Formula; Symmetry; System; lab value; Theory; Remark; Result
Li2NbOsO6; #146; +2.4% biaxial strain in (0001), no Poisson relaxation; -; SevenNet-0 (machine-learned potential); -; "E_strain 9.023 meV atom⁻¹; mean biaxial stress (tension positive) 5.454 GPa"
MnFe6Pt; #65; at 4.5 gigapascals; -; PBE; -; "longest center-to-vertex distance in the Mn coordination polyhedron 2.478 angstrom; dilatation ΔV/V -2.592 %"
ZnSnPAs; #24; -; -; MACE-MPA-0 (machine-learned potential); -; bulk modulus B 66 GPa
Pb3TiZr2O9; Cmmm; at 12 GPa; -; LDA; doubtful: the result may have an error that comes from the set-up or the analysis; average electron effective mass 0.37 mₑ
AgCuAu2Sn2; #71; [001] axis strained uniaxially by +1.5%; -; PBE+D3(BJ); -; atomic volume 19.3 Å3/atom
BaPbHf2O6; #123; -; -; SevenNet-l3i5 (machine-learned potential); -; atomic volume 14.6 Å3/atom
antifluorite dilithium telluride; #225; [001] axis strained uniaxially by -3%; -; PBEsol; -; total (electronic + ionic) dielectric constant 8.3
AlBN2; #187; -; -; r2SCAN+rVV10; -; atomic volume 11.3 Å3/atom
VW2NbS8; #25; [100] axis strained uniaxially by +2%; -; PBE+D3(BJ); -; magnetic moment 0.12 μ_B/atom
Ba2FeNbO6 (barium ferroniobate); #38; -0.8% equibiaxial strain in (001); -; SevenNet-0 (machine-learned potential); -; "E_strain 1.403 meV atom⁻¹; mean biaxial stress (tension positive) -1.990 GPa"
TiSiC2; #186; -; -; PBE; without LO-TO splitting; top zone-centre optical mode 780 cm^-1
ordered Cd0.5Zn0.5O; #115; -2.4% equibiaxial strain in (001); -; LDA; -; atomic volume 13.2 Å3/atom
RuNiGe2; #123; +3% equibiaxial strain in (001); -; PBE; -; atomic volume 13.9 Å3/atom
Cs4SnS4; #215; -; -; PBEsol; -; "cell parameter a 6.925 angstrom; density 3.893 g/cc; average distance from each atom to its closest neighbor 2.888 angstrom"
FeF2 (iron difluoride); #136; -; volume = 12.16 Å³/atom (diffraction); PBEsol; -; atomic volume 11.8 Å3/atom
ThSbTe; P4/nmm; -; -; r2SCAN+SOC; -; atomic volume 30.3 Å3/atom
ordered YGaAl0.5In0.5N3; #1; +1.6% equibiaxial strain in (001); -; r²SCAN; -; hole effective mass (harmonic mean over directions) 1.525 mₑ
TaWS4; #187; -; -; PET-MAD-S 1.6 (machine-learned potential); doubtful: it includes the strain energy of another functional's geometry; ΔHf -1.07 eV/atom
Ce2SnSiO8; I-4m2; -2% biaxial strain in the (110) plane; -; PBE0; -; computed lowest direct bandgap 3.766 eV
Sr2N (distrontium nitride); #166; [0001] axis strained uniaxially by +0.5%; -; PET-OMAD-S (machine-learned potential); -; "E_strain 0.035 meV atom⁻¹; σ (uniaxial, tension positive) 0.088 GPa"
zinc-blende cadmium monosulfide; #216; [001] axis strained uniaxially by +2%; unstrained CdS (F-43m): band gap = 2.5 eV; HSE06@PBE; -; computed band gap 1.99 eV
Ni3Sb; #194; +1.5% biaxial strain in (0001), no Poisson relaxation; -; PBEsol; without LO-TO splitting; top zone-centre optical mode 254 cm^-1
NbO2 (niobium(IV) oxide); #141; -; -; AM05; doubtful: it includes the strain energy of another functional's geometry; total energy with respect to the C2/m structure -2.09 meV atom⁻¹
GaBP2; R3m; -; -; revPBE; -; average electron effective mass 0.33 mₑ